Computed values

r²SCAN+rVV10 predicts that monoclinic Hg24Cd7MoSe32 (Cm) has a formation energy from the elements of -0.31 eV atom⁻¹. r2SCAN gives monoclinic Ta6C5 (C2/m) a formation energy from the elements of -0.72 eV atom⁻¹. r2SCAN predicts that triclinic Zr15WO32 (P1) has a formation energy from the elements of -3.62 eV atom⁻¹. r²SCANh gives CaTi4N6 (Cmcm) a formation energy from the elements of -1.71 eV atom⁻¹. r2SCAN predicts that orthorhombic Rh3B (Cmcm) has a formation energy from the elements of -0.22 eV atom⁻¹. r2SCAN gives hexagonal Zr2V3Ru (P6_3/mmc) a formation energy from the elements of -0.27 eV atom⁻¹. r2SCAN predicts that orthorhombic Sr2RhZn (Pnma) has a formation energy from the elements of -0.34 eV atom⁻¹. r2SCAN gives triclinic Fe15RuPt40 (P1) a formation energy from the elements of -0.22 eV atom⁻¹. r2SCAN predicts that orthorhombic Sr2HgS3 (Fdd2) has a formation energy from the elements of -1.61 eV atom⁻¹. r2SCAN gives rhombohedral Ba3Mn2RuO9 (R-3m) a formation energy from the elements of -2.39 eV atom⁻¹. As measured, ScP (Fm-3m) has a formation enthalpy of -343 kJ/mol, or -1.78 eV/atom (298 K, Knudsen effusion at 1767-2209 K). r2SCAN predicts that rock-salt ScP (Fm-3m) has a formation energy from the elements of -1.69 eV atom⁻¹. r2SCAN gives Sc15RuGe32 (Cm) a formation energy from the elements of -0.52 eV atom⁻¹.